formula	symmetry	case	measured	method	remark	result
W3MoS4Se4	Cm, No. 8	(100) biaxial strain, ε = -1.6%	-	GFN1-xTB (tight binding)	doubtful	directionally averaged hole effective mass (harmonic mean) 0.955 m_e
Fe2CrO4	Imma	-	-	PBE+U	-	a 6.095 Å; lattice parameter b 6.102 Å; lattice constant c 8.430 Å
RbPbI2Br	Pmmm, No. 47	pressure: 4 GPa	-	HSE06	-	calculated energy gap 1.6 eV
ordered Ge0.75Sn0.25	P-3m1, No. 164	(0001) biaxial strain, ε = -0.8%	-	SevenNet-l3i5 (machine-learned potential)	-	strain energy per atom 0.906 meV per atom; mean in-plane stress σ_∥ (positive = tensile) -0.656 GPa
Cu3Au-type MnPt3	-	-	ordered moment 3.6 μB (for Mn)	PBEsol	-	C44 135.2 GPa; maximum local spin moment 3.705 μB; polycrystalline Poisson's ratio ν (Hill average) 0.314; polycrystalline P-wave velocity 4.652 km/s; aggregate shear-wave velocity V_S 2.421 km/s; Debye temperature from elastic wave velocities 330.6 K
ordered Sn0.5Ge0.5	P63mc, No. 186	-	-	GFN1-xTB (tight binding)	-	bulk elastic modulus 65 GPa
Na6InAuS4	R-3, No. 148	-	-	PET-OMat-S (machine-learned potential)	-	ΔE_f -0.8 eV/atom
FeCoB2	Pmc21, No. 26	-	-	PBEsol	-	crystal density 7.428 g/cm^3; mean NN distance 1.951 Å; a 3.006 Å; lattice parameter b 3.909 Å; lattice constant c 5.191 Å; ⟨d_NN⟩ (Co site, 7-fold coordination) 2.099 Å
TaTiS2Se2	P3m1, No. 156	-	-	SevenNet-l3i5 (machine-learned potential)	doubtful: it includes the strain energy of another functional's geometry	ΔE_f -1.0 eV/atom
2H-WSe2	P63/mmc, No. 194	pressure: 2 GPa	-	LDA	-	minimum optical phonon frequency ω_min at the Γ point (imaginary modes negative) 32.92 cm⁻¹
InGa3N4	Cm	+3% biaxial strain in the (100) plane	-	LDA	-	strain energy per atom 23.45 meV per atom; mean in-plane stress σ_∥ (positive = tensile) 10.30 GPa
YScIn2N4	Cm	-	-	PBEsol0	-	calculated min. direct gap 2.933 eV
MnBi2Se2Te2	R3m, No. 160	-	-	LDA	-	maximum local spin moment 4.629 μB
NaSbSSe	R3m, No. 160	-	-	GW (G0W0@PBE)	-	calculated energy gap 1.4 eV
ordered CrI0.5Br2.5	-	nanosheet, biaxially strained in plane by -1%	-	PBEsol	doubtful	electron affinity 4.6 eV
Ba2CaTi3O9	Cmmm, No. 65	-	-	HSE06	-	calculated energy gap 3.3 eV
Fe6Co	C2/m	+1.6% biaxial strain in the (001) plane	-	PBE	-	calculated energy gap 0.0 eV
HfNb2WN4	Pmm2, No. 25	-	-	PET-MAD-S 1.6 (machine-learned potential)	-	V/N 11 Å3/atom
In3Ga5N4As4	P3m1, No. 156	[1-100] axis strained uniaxially by +0.75%	-	PET-MAD-S 1.6 (machine-learned potential)	-	V/N 18 Å3/atom
hexagonal BN	-	pressure: 3 GPa	BN (graphite-like, P63/mmc) at ambient pressure: density 2.25 g/cm³ (crystal specific gravity); BN (hexagonal (B12), P63/mmc) at ambient pressure: a = 2.51, c = 6.7 Å	r2SCAN+rVV10	-	a 2.495 Å; lattice constant c 6.189 Å; crystal density 2.471 g/cm^3; mean NN distance 1.440 Å
ordered Sn0.625Si0.375	P3m1, No. 156	-	-	PBE	-	electronic density of states near the Fermi level (within about 0.4 eV) 0.130 states/eV per atom
SrNi2Ga2O7	C2/c, No. 15	-	-	r2SCAN	-	magnetic moment 0.0 μ_B/atom
CoAg2Al2	R-3m, No. 166	nonmagnetic calculation	-	LAK	-	electronic density of states near the Fermi level (within about 0.4 eV) 0.570 states/eV per atom
CoPt3Al6	P3m1	+0.8% biaxial strain in the (0001) plane	-	PBEsol	-	electronic density of states near the Fermi level (within about 0.2 eV) 0.326 states/eV per atom; strain energy per atom 1.798 meV per atom; mean in-plane stress σ_∥ (positive = tensile) 2.281 GPa
Al3BN4	Pm, No. 6	pressure: 4 GPa	-	PBE	-	V/N 9 Å3/atom
ordered Ga0.5Al0.5N	P3m1, No. 156	(0001) biaxial strain, ε = -1.2%	-	PET-OMat-S (machine-learned potential)	-	strain energy per atom 4.455 meV per atom; mean in-plane stress σ_∥ (positive = tensile) -5.434 GPa
ordered InP0.5As0.5	P3m1, No. 156	-	-	PBEsol	-	bulk elastic modulus 57 GPa
ZrGeSi	F222, No. 22	-	-	PBEsol	-	crystal density 6.283 g/cm^3; mean NN distance 2.684 Å; a 5.140 Å; lattice parameter b 8.731 Å; lattice constant c 9.042 Å; ⟨d_NN⟩ (Zr site, 10-fold coordination) 2.852 Å
VWS3Se	P3m1, No. 156	in the unit cell of TaWS3Se	-	PBE+D3(BJ)	-	magnetic moment 0.1 μ_B/atom
rock-salt LiCl	-	-	volume 17.00 Å³/atom (diffraction)	LDA	-	V/N 16 Å3/atom
GeSi2O6	C2, No. 5	[100] axis strained uniaxially by +1.2%	-	HSE06	-	calculated min. direct gap 6.664 eV
Mo4SSeTe6	Pm	+0.75% uniaxial strain along [010]	-	rev-vdW-DF2	-	directionally averaged hole effective mass (harmonic mean) 1.935 m_e; strain energy per atom 0.490 meV per atom; uniaxial stress (tension positive) 0.940 GPa